GePdRuSi in Pmn2_1, orthorhombic
functional: SevenNet-0 (machine-learned potential)
remark: without LO-TO splitting
ω_max(Γ): 298 1/cm

Cd2F6Hg in Immm, orthorhombic
functional: DFT-LDA
a-axis length: 3.789 Å
b-axis length: 5.368 Å
c: 11.36 Å
calculated density: 7.753 g/cm3
mean nearest-neighbor separation: 2.304 Å

6H-zinc(II) sulfide in P6_3mc, hexagonal, input structure: variant 1 in space group P63mc
functional: DFT (PBEsol)
enthalpy of formation: -0.81 eV atom⁻¹
measured: ZnS (sphalerite, F-43m): formation enthalpy -206 kJ/mol (298 K)

Pd3Ni3In2Sb2 in Pmm2
functional: PET-OMat-S (machine-learned potential)
remark: without LO-TO splitting
ω_max(Γ): 274 1/cm

AgBr2Na in P3m1, trigonal
functional: vdW-DF2
computed electronic band gap: 1.83 eV

GeO4Si in I-4m2, tetragonal
functional: HSE06@PBE
computed direct gap Eg,dir: 6.065 eV

elemental bismuth (Bi) in Fm-3m, cubic
functional: r2SCAN+rVV10
DOS within ~0.2 eV of EF: 0.699 states/eV per atom
mean Fermi velocity ⟨vF⟩: 13.06 10⁵ m/s

rock-salt ScN in Fm-3m, -1% biaxial strain in the (001) plane
functional: DFT (PBE)
remark: without LO-TO splitting
ω_max(Γ): 319 1/cm
measured: ScN (Fm-3m): highest zone-centre phonon 340.7 cm⁻¹ (film, spectroscopic ellipsometry)

Al8Se7S in P3m1
functional: PET-MAD-S 1.6+D3(BJ) (machine-learned potential)
enthalpy of formation: -0.84 eV atom⁻¹

MoS3Se5W3 in P3m1, trigonal, ε_[11-20] = -3%, uniaxial
functional: GFN1-xTB (tight binding)
computed electronic band gap: 0.66 eV

HfO8Si2Zr in C222, orthorhombic, in the HfZrTi2O8 lattice
functional: r2SCAN meta-GGA
remark: doubtful
reciprocal of the direction-averaged inverse hole effective mass: 5.777 mₑ

Cr3N4Ta3W2 in P4mm, tetragonal, under an applied pressure of 2 GPa
functional: DFT (PBE)
DOS within ~0.4 eV of EF: 0.379 states/eV per atom

calcium diiodide (CaI2), 2D slab
functional: vdW-DF-cx
enthalpy of formation: -2.05 eV atom⁻¹

HfNZr in Cmmm, orthorhombic
functional: DFT (PBEsol)
DOS at EF: 0.472 states/eV per atom

Al2NP in P-4m2, tetragonal, Pm configuration, 67% heteroatomic pairs
functional: r2SCAN meta-GGA
E − E(R3m ordering): -66.39 meV atom⁻¹

Ag2AsIPb in P3m1, trigonal
functional: MACE-MPA-0 (machine-learned potential)
modulus of rigidity (Hill average): 9.37 GPa
Hill Young's modulus EH: 25.42 GPa
second-order elastic constant C11: 47.99 GPa
second-order elastic constant C12: 25.00 GPa
second-order elastic constant C13: 21.53 GPa
second-order elastic constant C33: 36.60 GPa